With PET-OMAD-S (machine-learned potential), we obtain for 3R-silver aluminate (remark: without LO-TO splitting) an ω$_{max}$(Γ) of 683 cm⁻¹. In the lab, it shows a highest zone-centre phonon of 711 cm⁻¹ (3-layer polytype, powder, Raman).
Calculations on Cs$_3$FI$_2$ in P$\bar{3}$m1 with SevenNet-0 (machine-learned potential) (remark: doubtful: it relaxed to a cell whose proportions differ from the given one's by over 8%; without LO-TO splitting) yield an ω$_{max}$(Γ) of 114 cm⁻¹.
Calculations on K$_4$H$_2$ClBr in P2/m (biaxially strained by -1.5% in the (001) plane) with PBEsol+D3 (remark: without LO-TO splitting) yield an ω$_{max}$(Γ) of 631 cm⁻¹.
Calculations on GaIn$_2$YO$_6$ in P$\bar{6}$m2 with PET-OMat-S (machine-learned potential) (remark: without LO-TO splitting) yield an ω$_{max}$(Γ) of 653 cm⁻¹.
With DFT-r2SCAN, we obtain for Li2HgBr4 in I-42m (at 1 GPa) (remark: without LO-TO splitting) an ω$_{max}$(Γ) of 341 cm⁻¹.
With DFT-r2SCAN, we obtain for In$_2$CdSiO$_6$ in R3 (remark: without LO-TO splitting) an ω$_{max}$(Γ) of 703 cm⁻¹.
Calculations on GaCuMgSr in R3m with DFT-PBEsol (remark: without LO-TO splitting) yield an ω$_{max}$(Γ) of 242 cm⁻¹.
Calculations on Ni2Al in Cmc21 with MACE-MPA-0 (machine-learned potential) (remark: without LO-TO splitting) yield an ω$_{max}$(Γ) of 344 cm⁻¹.
Calculations on In$_2$Ir in Fm$\bar{3}$m with DFT-PBEsol (remark: without LO-TO splitting) yield an ω$_{max}$(Γ) of 150 cm⁻¹.
Calculations on NiZnMg$_2$ in P4/mmm with DFT (LDA) (remark: without LO-TO splitting) yield an ω$_{max}$(Γ) of 356 cm⁻¹.
With DFT-PBEsol, we obtain for Pt$_2$LaSrSb$_2$ in P$\bar{3}$m1 (remark: without LO-TO splitting) an ω$_{max}$(Γ) of 191 cm⁻¹.
Calculations on Zn$_6$CuMn in P4/mmm with DFT-r2SCAN (remark: without LO-TO splitting) yield an ω$_{max}$(Γ) of 224 cm⁻¹.
With DFT-r2SCAN, we obtain for Co$_2$CsP$_2$ in I4/mmm (remark: without LO-TO splitting) an ω$_{max}$(Γ) of 391 cm⁻¹.
With DFT-PBEsol, we obtain for Rh$_4$TiMg$_3$ in R$\bar{3}$m (remark: without LO-TO splitting) an ω$_{max}$(Γ) of 330 cm⁻¹.
Calculations on ZrNbCN in R3m with DFT-HSE06 (remark: without LO-TO splitting) yield an ω$_{max}$(Γ) of 637 cm⁻¹.
Calculations on InZnTi$_4$N$_2$ in P$\bar{6}$m2 (uniaxially strained by -1% along [1$\bar{1}$00]) with PET-MAD-S 1.6 (machine-learned potential) (remark: without LO-TO splitting) yield an ω$_{max}$(Γ) of 594 cm⁻¹.